Simulation summary

## B11 ZrAg [P4/nmm]
DFT-LDA results
mean atomic volume: 19 Å³/atom
experiment: volume = 19.85 Å³/atom (diffraction)

## SnNbGe2 [P3m1]
DFT (PBE) results
average DOS within approximately ±0.2 eV of the Fermi level: 0.722 states/eV per atom
average electron speed at the Fermi level: 2.858 10⁵ m/s